Calculated properties

compound & symmetry & system & method & remark & result & measured \\
\hline
HfO$_{3}$Pb & R$\bar{3}$ & - & HSE06 hybrid DFT & doubtful: it relaxed to a cell whose proportions differ from the given one's by over 8% & calculated smallest direct gap 4.845 eV & HfO3Pb (perovskite, Pbam): band gap 3.4 eV (optical measurement) \\
S$_{2}$V & R$\bar{3}$m & in the unit cell of TaS$_{2}$ & rVV10 & - & lowest optical phonon at the zone centre (negative if imaginary) -106.0 cm⁻¹ & - \\
As$_{5}$AuIn$_{4}$ & Imm2 & - & r2SCAN meta-GGA & - & density 6.193 g/cm³; mean distance to the nearest neighbour 2.591 Å; lattice constant a 4.309 Å; lattice constant b 21.43 Å; lattice constant c 5.987 Å; mean distance from As to its 4 nearest neighbours 2.621 Å & - \\
CMoZr & P31m & in the unit cell of TiMoC & DFT (PBEsol) & - & resistivity from phonons at 300 K (in the basal plane) 74.36 μΩ cm; resistivity from phonons at 300 K (along c) 54.11 μΩ cm; electron-phonon coupling constant λ 0.364; electrons' mean free path at 300 K 4.049 nm & - \\
BiGaGe$_{2}$Te$_{5}$ & Cm & in the unit cell of Ge$_{2}$BiSbTe$_{5}$ & PET-OMat-S (machine-learned potential) & without LO-TO splitting & highest zone-center phonon frequency 192 cm-1 & - \\
CdZn7Se2Te6 & Pmm2 & +1.6% biaxial strain in the (010) plane & DFT (PBEsol) & - & volume 27.7 Å³/atom & - \\
ZnAu2Sn & Pm & - & optB86b-vdW & doubtful: it includes the strain energy of another functional's geometry & formation energy -0.12 eV/atom & - \\
GaHf$_{4}$Si & I422 & - & r2SCAN meta-GGA & - & resistivity from phonons at 300 K (in the basal plane) 42.05 μΩ cm; resistivity from phonons at 300 K (along c) 16.06 μΩ cm; electron-phonon coupling constant λ 0.335; electrons' mean free path at 300 K 5.828 nm & - \\
As$_{2}$O$_{5}$Zr & Cmc2$_{1}$ & - & r2SCAN+D3(BJ) & - & mean electron effective mass 1.02 m_e & - \\
ordered AlSb$_{0.5}$As$_{0.5}$ & P4/mmm & uniaxial [110] strain of +2.4% & DFT-LDA & - & density of states within about 0.2 eV of the Fermi level 0.519 states/eV per atom; mean Fermi velocity 6.192 10⁵ m/s & - \\
Ag$_{2}$Au$_{2}$O$_{4}$PbSn & C2 & +1% isotropic strain within the (001) plane & HSE06 hybrid DFT & - & calculated smallest direct gap 1.875 eV & - \\
HgCd3S2Se2 & Pmm2 & - & MACE-MPA-0 (machine-learned potential) & - & bulk modulus 44 GPa & - \\
Ag$_{3}$AlB$_{8}$ & P6/mmm & - & DFT (PBEsol) & - & volume 9.8 Å³/atom & - \\
CNb$_{2}$ & Pnnm & - & DFT (PBEsol) & - & electron-phonon coupling constant λ 0.313; electrons' mean free path at 300 K 7.744 nm & - \\
Al3PAsSb & C2221 & - & DFT (PBEsol) & - & lowest optical phonon at the zone centre (negative if imaginary) 71.23 cm⁻¹ & - \\
CaCu$_{2}$Se$_{2}$ & C2/m & - & HSE06 hybrid DFT & - & density 5.417 g/cm³; mean distance to the nearest neighbour 2.593 Å; mean distance from Se to its 4 nearest neighbours 2.514 Å & - \\
InS$_{4}$Sb & C2/m & - & DFT (PBEsol) & - & shear modulus (Hill average) 17.39 GPa; Young's modulus (Hill average) 42.80 GPa; Poisson's ratio (Hill average) 0.231; longitudinal speed of sound in a polycrystal 3.345 km/s; transverse speed of sound in a polycrystal 1.979 km/s & - \\
NSbV$_{2}$ & P6$_{3}$/mmc & - & PET-OMAD-S (machine-learned potential) & - & shear modulus (Hill average) 50.63 GPa; Young's modulus (Hill average) 137.5 GPa; elastic constant C11 234.6 GPa; elastic constant C12 130.4 GPa; elastic constant C13 117.0 GPa; elastic constant C33 249.3 GPa & - \\
ordered PbHg$_{2}$S$_{0.5}$Te$_{2.5}$ & P3m1 & - & r2SCAN+rVV10+SOC & - & formation energy -0.16 eV/atom & - \\
Br$_{6}$K$_{2}$LaRb & R3 & -1% isotropic strain within the (0001) plane & DFT (PBEsol) & - & volume 40.3 Å³/atom & - \\
ORb$_{2}$Se$_{2}$Zn$_{2}$ & C2/m & uniaxial [100] strain of -2% & DFT (PBEsol) & - & lowest optical phonon at the zone centre (negative if imaginary) 68.55 cm⁻¹; mean electronic relative permittivity 4.918; long-wavelength refractive index (mean over directions) 2.218 & - \\
AlInMn & P4$_{2}$/mmc & - & r2SCAN meta-GGA & not the ground state & density of states within about 0.2 eV of the Fermi level 0.466 states/eV per atom; spin polarisation near the Fermi level -15.65 %; largest spin moment on one atom 3.299 μB & - \\
W2B & I4/mcm & +3% uniaxial strain along [100] & DFT (PBEsol) & - & volume 12.3 Å³/atom & unstrained W2B (I4/mcm): volume 12.26 Å³/atom (diffraction) \\
GaLaMn & P4/nmm & - & SevenNet-0 (machine-learned potential) & not the ground state; without LO-TO splitting & highest zone-center phonon frequency 183 cm-1 & - \\
AgHgInSe3 & Cm & - & HISS+SOC & - & calculated band gap 0.62 eV & - \\
LiNi2As2 & Fmmm & - & DFT (PBEsol) & - & volume 15.0 Å³/atom & - \\
AsAuPb & P3m1 & - & rMS-RPBEl & - & calculated band gap 0.00 eV & - \\
NiSiZn$_{2}$ & I$\bar{4}$m2 & in the unit cell of NiCu$_{2}$Si & PET-OMat-S (machine-learned potential) & without LO-TO splitting & highest zone-center phonon frequency 318 cm-1 & - \\
HgS & Pmmn & - & DFT (PBEsol) & - & density 6.930 g/cm³; mean distance to the nearest neighbour 2.516 Å; lattice constant a 4.182 Å; lattice constant b 12.94 Å; lattice constant c 6.183 Å; mean distance from the S site to its 4 nearest neighbours 2.560 Å & HgS (alpha, P3121): density 8.1 g/cm³ (298 K) \\
AsBaClSr & R3m & - & PET-OMat-S (machine-learned potential) & - & elastic constant C44 12.06 GPa; Poisson's ratio (Hill average) 0.270; longitudinal speed of sound in a polycrystal 3.327 km/s; transverse speed of sound in a polycrystal 1.867 km/s; elastic Debye temperature 189.3 K & - \\
F$_{7}$LuRbY & Amm2 & - & DFT (PBEsol) & without LO-TO splitting & highest zone-center phonon frequency 506 cm-1 & - \\
AgPt$_{2}$V & P4/mmm & - & RPA@r2SCAN & - & formation energy -0.39 eV/atom & - \\